Neutral B_i in orthorhombic Zr3Pt4Si4 (Immm) (33 atoms/cell) was studied in BEEF-vdW, where its DOS within ~0.4 eV of EF equals 0.371 states/eV per atom.
ZrIr3B4 (P63/m) was studied in AM05, where its DOS within ~0.4 eV of EF equals 0.268 states/eV per atom.
Within DFT (r2SCAN), monoclinic Ba2HgAsSb (P21/m) is found to have an E_form of -1.04 eV per atom.
Neutral v_O (next to 2 Ti and 1 V) in monoclinic Ti2VO5 (C2/c) (32 atoms/cell) was studied in CAM-B3LYP, where its calculated largest energy gap near the Fermi level equals 3.394 eV, its calculated energy gap between occupied and unoccupied states equals 3.394 eV, its cell spin magnetic moment equals 12 μB and its largest on-site spin moment equals 2.237 μB.
tetragonal Ca3Ag2Ga (P4/mmm) was studied in DFT (PBEsol), where its E_form equals -0.35 eV per atom.
Within hybrid DFT (HSE06), a monoclinic Mn2VS4(001) slab (C2/m) (15.6-Å-thick slab) is found to have a calculated E_gap of 0.00 eV.
Neutral V_S (site 1 of 2) in trigonal ordered SnS0.5Se1.5 (P3m1) (36-atom supercell, referenced to the pure elements) was studied in SOGGA (remark: doubtful: it includes the strain energy of another functional's geometry), where its E_form equals 1.20 eV.
an orthorhombic ordered Rb0.5K0.5Au(110) slab (Amm2) (10.0-Å-thick slab) was studied in DFT (LDA), where its E_vac − E_CBM equals 2.99 eV.
A (001) film of Rh2Ni3 (about 13 Å thick ({110} on the underlying cubic axes), with Cu for the outermost Ni) was studied in vdW-DF-cx (remark: doubtful), where its work function Φ equals 4.57 eV.
Within r2SCAN+D3(BJ), a sheet of triclinic SiAsS (P-1) (4 ML) is found to have an E_vac − E_CBM of 3.84 eV.
matlockite-type yttrium oxychloride was studied in DFT (PBEsol), where its E_form equals -3.21 eV per atom. When YOCl (P4/nmm) is measured, the formation enthalpy is -1005 kJ/mol (powder, 298 K, solution calorimetry in 4 N HCl).
Within DFT (r2SCAN), orthorhombic TaNiPdAu (F222) is found to have a polycrystalline shear wave velocity of 2.040 km/s and a ΘD (elastic) of 278.6 K.
monoclinic Rb2TcCl2I4 (C2/m) was studied in DFT (r2SCAN), where its lattice parameter a equals 12.80 Å, its unit-cell parameter b equals 7.993 Å, its unit cell dimension c equals 8.101 Å, its density ρ equals 4.338 g/cc, its nearest-neighbor distance averaged over all atoms equals 2.751 Å and its lattice angle β of the conventional cell equals 128.5 °.
Neutral V_Si (next to 1 Ge, 1 Si and 2 Sn) in monoclinic ordered Sn0.125Ge0.6875Si0.1875 (Pm) (32 atoms/cell) was studied in DFT (LDA), where its calculated energy gap between occupied and unoccupied states equals 0.000 eV.
Within DFT (PBEsol), tetragonal NaTaN2 (I-42d) (remark: doubtful) is found to have a hole effective mass mh* harmonically averaged over directions of 1.323 m₀.
a tetragonal YZr2N3(001) slab (I4/mmm) (13.9-Å-thick slab) was studied in hybrid DFT (HSE06), where its calculated E_gap equals 0.00 eV.
Within evGW0@PBEsol, orthorhombic ordered Cd0.25Zn0.75Te (Pmm2) is found to have a calculated largest energy gap near the Fermi level of 1.845 eV and a calculated energy gap between occupied and unoccupied states of 1.845 eV.
Within r2SCAN+SOC, neutral v_Ti in triclinic ZrTi2V3C6 (P-1) (24-atom supercell, referenced to the pure elements) (remark: doubtful: it includes the strain energy of another functional's geometry) is found to have an E_form of 6.89 eV.
Within SevenNet-0 (machine-learned potential), a neutral Si vacancy (site 1 of 2) in Cu2Si (P-62m) (27-atom cell, Si-rich) is found to have an E_form of 0.00 eV.
tetragonal LaYRu2Si2 (P4mm) was studied in DFT (PBEsol), where its DOS within ~0.4 eV of EF equals 0.668 states/eV per atom.
orthorhombic Mn4Cr3Ru (Pmmm) was studied in OFR2 (remark: doubtful), where its calculated E_gap equals 0.00 eV.
Neutral V_Br in a sheet of ZrSHBr (48 atoms/cell) was studied in hybrid DFT (HSE06) (remark: doubtful), where its ionization potential equals 6.39 eV.
an orthorhombic CaTiN2(100) slab (Pmmn) (3.6-Å-thick slab) was studied in DFT (LDA), where its calculated Eg (direct) equals 2.248 eV.
Within hybrid DFT (HSE06), the (100) surface of Cs2SnBr4I2 (I4/mmm) (11.9 Å film) is found to have a calculated Eg (direct) of 2.193 eV. When Cs2SnBr4I2 (alloy, Fm-3m) is measured, the optical gap is 1.63 eV (film, UV-vis-NIR absorption edge).
tetragonal PuOI (P4/nmm) was studied in DFT (r2SCAN), where its atomic volume equals 25.8 Å³ per atom. Experimentally, it has a volume of 24.97 Å³/atom (diffraction).
a rhombohedral Gd2CCl(11-20) slab (R-3m) (7.3-Å-thick slab) was studied in SevenNet-l3i5 (machine-learned potential), where its specific surface energy equals 0.68 J m⁻².
Within hybrid DFT (HSE06), the (110) surface of Sr3Ca4Zn (P4/mmm) (5.5 Å film) is found to have a DOS within ~0.2 eV of EF of 0.990 states/eV per atom.
tetragonal VCo8 (I4/mmm) was studied in DFT (r2SCAN) (remark: doubtful), where its bulk modulus B0 equals 195 GPa.
Neutral He_i in tetragonal Ag9In2Ga (P4/mmm) (24 atoms/cell) was studied in MS0, where its DOS within ~0.4 eV of EF equals 0.284 states/eV per atom.
Within DFT (PBEsol), trigonal MgBeZnTe3 (P3m1) is found to have a C13 of 28.47 GPa, a C33 of 96.68 GPa, a C44 of 14.98 GPa, a polycrystalline Poisson's ratio ν (Hill average) of 0.313, a longitudinal wave speed cL in a polycrystal of 3.892 km/s and a polycrystalline shear wave velocity of 2.032 km/s.
Within DFT (r2SCAN), neutral V_S (site 2 of 2) in rhombohedral ordered ZnS0.4Se0.2Te0.4 (R3m) (40 atoms/cell) is found to have a mean outward relaxation of the nearest neighbours around the defect of -0.162 Å and a max. displacement of host atoms of 0.861 Å.
A neutral Pd interstitial in Pd5HgSe (P4/mmm) (28-atom cell, from the pure elements) was studied in hybrid DFT (HSE06) (remark: doubtful: it includes the strain energy of another functional's geometry), where its E_form equals 1.38 eV.